Computed values

1. pyrochlore Sn₂Ta₂O₇, valence-band holes: r2SCAN with spin–orbit coupling (remark: The undoped crystal's own electrons and holes change the coefficient by 10 μV/K or more up to 10¹⁸ per cm³ at 900 K, and the second set's often at heavier doping and lower temperature too. Those values hang on the gap, and on giving electrons and holes the same relaxation time. r2SCAN usually makes a gap too narrow. HSE06 gives these bands a gap of 2.27 eV; The holes are so heavy that they may hop rather than move in bands, which the calculation assumes) Seebeck coefficient at 300 K (doping 1e+18 per cm³) 783 μV/K, Seebeck coefficient at 300 K (doping 1e+19 per cm³) 584 μV/K, Seebeck coefficient at 300 K (doping 1e+20 per cm³) 386 μV/K, Seebeck coefficient at 300 K (doping 1e+21 per cm³) 192 μV/K
2. γs-lithium iron silicate, for T = 300 K: r2SCAN+U lattice thermal conductivity 8.9 W/(m K), isotopically pure lattice thermal conductivity 8.9 W/(m K), lattice thermal conductivity in 100 nm grains 5.0 W/(m K), lattice thermal diffusivity 3.3 mm²/s, isochoric heat capacity 2.72 MJ/(m³ K), heat capacity weighted anharmonic linewidth percent of frequency 1.5
3. palladium silicide (space group I4/mmm, tetragonal): r2SCAN meta-GGA phonon-limited resistivity at 300 K 6.4 μΩ cm; vs lab value: Pd2Si (P-62m): resistivity 30 μΩ cm
4. Ba₃GaN₃ (space group P6₃/m, hexagonal), for T = 600 K: r2SCAN meta-GGA frequency below which heat is carried (50%) 36 cm-1, frequency below which heat is carried (90%) 189 cm-1
5. ordered Ba₀.₈Sr₀.₂Te (space group R-3m, rhombohedral): HSE06 with spin–orbit coupling undoped Seebeck coefficient (900 K) -343 μV/K
6. BaSi₆N₈ (space group Imm2, orthorhombic), valence-band holes: HSE06 with spin–orbit coupling Seebeck coefficient at 900 K (doping 1e+18 per cm³) 786 μV/K, Seebeck coefficient at 900 K (doping 1e+19 per cm³) 588 μV/K, Seebeck coefficient at 900 K (doping 1e+20 per cm³) 389 μV/K, Seebeck coefficient at 900 K (doping 1e+21 per cm³) 192 μV/K
7. wurtzite CdS (space group P63mc), electrons: HSE06 with spin–orbit coupling Seebeck coefficient at 600 K (doping 1e+18 per cm³) -362 μV/K, Seebeck coefficient at 600 K (doping 1e+19 per cm³) -177 μV/K, Seebeck coefficient at 600 K (doping 1e+20 per cm³) -55 μV/K
8. BaSn₂O₃ (space group C2/c, monoclinic): r2SCAN with spin–orbit coupling undoped conductivity over relaxation time (900 K) 0.0034 ×10¹⁸ per Ω m s
9. La₆PtO₁₂ (space group R-3, rhombohedral): r2SCAN meta-GGA mean phonon frequency 276 cm-1, Debye temperature of the mean phonon frequency 529 K, widest phonon gap 23 cm-1, zero point energy 51.3 meV/atom, isochoric specific heat at 298 K 0.327 J/(g K)
10. alpha-iron tetraphosphide: r2SCAN meta-GGA rms displacement along one axis at 298 K (Fe) 0.051 Å, rms displacement along one axis at 298 K (P) 0.059 Å
11. La₂Ag₂O₂TeS (space group P4mm, tetragonal): r2SCAN meta-GGA static dielectric constant 22.6
12. Ba₂YAuO₆ (space group Fm-3m, cubic), valence-band holes: r2SCAN with spin–orbit coupling highest power factor over relaxation time (300 K) 15 ×10¹⁰ W/(m K² s), highest power factor over relaxation time (600 K) 24 ×10¹⁰ W/(m K² s), highest power factor over relaxation time (900 K) 30 ×10¹⁰ W/(m K² s)
13. Cs₂HgPdCl₆ (space group I4/mmm, tetragonal): r2SCAN and r2SCAN+rVV10 static dielectric constant 8.5
14. monoclinic Cu2SiS3 (space group Cc): r2SCAN meta-GGA (remark: signs depend on the cell's orientation) piezoelectric stress coefficient (e11) 0.14 C/m², piezoelectric stress coefficient (e12) -0.05 C/m², piezoelectric stress coefficient (e13) -0.03 C/m², piezoelectric stress coefficient (e15) 0.05 C/m², piezoelectric stress coefficient (e24) 0.06 C/m², piezoelectric stress coefficient (e26) -0.08 C/m²
15. Sr₂ZnS₃ (space group Pnma, orthorhombic), for T = 300 K: r2SCAN meta-GGA median free path (heat carriers) 20 nm, median speed (heat carriers) 2.4 km/s, median lifetime (heat carriers) 7.4 ps
16. La₄N₂Se₃ (space group C2/c, monoclinic): r2SCAN+rVV10 mean on site force constant (La) 151 N/m, mean on site force constant (N) 143 N/m, mean on site force constant (Se) 78 N/m
17. AgInTeS (space group Cc, monoclinic): r2SCAN+rVV10 and r2SCAN elastic constant (C44) 21.7 GPa, elastic constant (C55) 20.6 GPa, elastic constant (C66) 8.8 GPa, elastic constant (C15) -2.7 GPa, elastic constant (C25) 2.0 GPa, elastic constant (C35) -1.5 GPa
18. K₃Sc₃SnS₈ (space group R-3m, rhombohedral), for T = 600 K: r2SCAN meta-GGA frequency below which heat is carried (50%) 49 cm-1, frequency below which heat is carried (90%) 207 cm-1
19. Bi₂TeSe₂ (space group R3m, rhombohedral), for T = 300 K: r2SCAN+rVV10 frequency below which heat is carried (50%) 26 cm-1, frequency below which heat is carried (90%) 85 cm-1
20. Li₁₆Nb₂ON₈ (space group R-3, rhombohedral): r2SCAN meta-GGA static dielectric constant 9.8
21. KNa₂GaO₃ (space group Pnma, orthorhombic): r2SCAN meta-GGA energy above hull 0.0 meV/atom, cohesive energy 3.87 eV/atom, density 3.34 g/cm³
22. half-Heusler LiAlSi: r2SCAN meta-GGA mean longitudinal polar phonon 52 meV
23. Tl₂SiS₃ (space group P-1, triclinic): r2SCAN+rVV10 isochoric specific heat at 298 K 0.252 J/(g K)
24. bismuth platinate (space group Fd-3m, cubic), valence-band holes: r2SCAN with spin–orbit coupling (remark: The undoped crystal's own electrons and holes change the coefficient by 10 μV/K or more up to 10¹⁸ per cm³ at 600 K and up to 10¹⁹ at 900 K, and the second set's often at heavier doping and lower temperature too. Those values hang on the gap, and on giving electrons and holes the same relaxation time. r2SCAN usually makes a gap too narrow. HSE06 gives these bands a gap of 1.83 eV) Seebeck coefficient at 600 K (doping 1e+18 per cm³) 581 μV/K, Seebeck coefficient at 600 K (doping 1e+19 per cm³) 420 μV/K, Seebeck coefficient at 600 K (doping 1e+20 per cm³) 230 μV/K, Seebeck coefficient at 600 K (doping 1e+21 per cm³) 83 μV/K
25. CsNaSnO3 (space group Cmcm): r2SCAN meta-GGA formation energy -1.79 eV per atom
26. LaRu₂Si₂ (space group I4/mmm, tetragonal): r2SCAN meta-GGA highest phonon frequency 396 cm-1, mean phonon frequency 229 cm-1, Debye temperature of the mean phonon frequency 438 K, widest phonon gap 85 cm-1, zero point energy 42.5 meV/atom, isochoric specific heat at 298 K 0.279 J/(g K); vs lab value: Debye temperature 320 K (polycrystal, calorimetric, low-temperature specific heat)
27. Cu₂F₅ (space group C2/c, monoclinic), for T = 300 K: r2SCAN meta-GGA median free path (heat carriers) 19 nm, median speed (heat carriers) 2.7 km/s, median lifetime (heat carriers) 6.3 ps
28. ordered AgGa₀.₅Al₀.₅S₂ (space group I-4, tetragonal), electron carriers: HSE06 with spin–orbit coupling highest power factor over relaxation time (300 K) 1.9 ×10¹⁰ W/(m K² s), highest power factor over relaxation time (600 K) 5.2 ×10¹⁰ W/(m K² s), highest power factor over relaxation time (900 K) 9.3 ×10¹⁰ W/(m K² s)
29. dysprosium oxide (space group P-3m1, trigonal), for T = 600 K: r2SCAN meta-GGA lattice thermal conductivity 2.9 W/(m K), isotopically pure lattice thermal conductivity 2.9 W/(m K), lattice thermal conductivity in 100 nm grains 2.5 W/(m K), lattice thermal diffusivity 1.0 mm²/s, isochoric heat capacity 2.91 MJ/(m³ K), heat capacity weighted anharmonic linewidth percent of frequency 6.7
30. CuGaSeS (space group Cc, monoclinic): r2SCAN meta-GGA (remark: signs depend on the cell's orientation) second-harmonic coefficient (d31) -34.8 pm/V, second-harmonic coefficient (d32) 31.3 pm/V, second-harmonic coefficient (d13) -15.6 pm/V, second-harmonic coefficient (d11) -13.3 pm/V, second-harmonic coefficient (d12) -5.72 pm/V, second-harmonic coefficient (d33) -3.00 pm/V
31. CuAlSnSe₄ (space group I-4, tetragonal): HSE06 with spin–orbit coupling undoped Seebeck coefficient (900 K) -440 μV/K
32. CaRh₃B₂ (space group P6/mmm, hexagonal): r2SCAN meta-GGA plasma energy (a) 3.4 eV, plasma energy (c) 4.5 eV